Simulation summary

WOF4 (space group P-1) | r2SCAN, corrected for spin-orbit coupling | energy of formation -2.76 eV/atom; vs expt.: WOF4 (C2/m): formation enthalpy -1500 kJ/mol (alkaline hydrolysis calorimetry)
YCo3B2 (space group P6/mmm) | optB86b-vdW | spin moment of Co 0.00 μB
kesterite Cu2ZnGeS4 | HSEsol | calculated band gap 2.04 eV; vs expt.: band gap 2.25 eV (single crystal, spectroscopic ellipsometry at room temperature)
layered perovskite Sr2RuO4 | MS2 | elastic constant C33 247 GPa | elastic constant C44 63.9 GPa | elastic constant C66 50.6 GPa; vs expt.: C33 257.2 GPa (tetragonal layered perovskite, single crystal, 4 K, resonant ultrasound spectroscopy), C44 69.5 GPa (tetragonal layered perovskite, single crystal, 4 K, resonant ultrasound spectroscopy), C66 61.2 GPa (300 K, resonant ultrasound spectroscopy)